At the HSE06@PBE level, a (010)-oriented SiO2 surface (#9) (thickness t = 13.1 Å) shows a calculated smallest direct gap of 3.690 eV. When bulk SiO2 (P42/mnm) is measured, the optical gap is 8.75 eV (single crystal, 290 K, optical absorption threshold).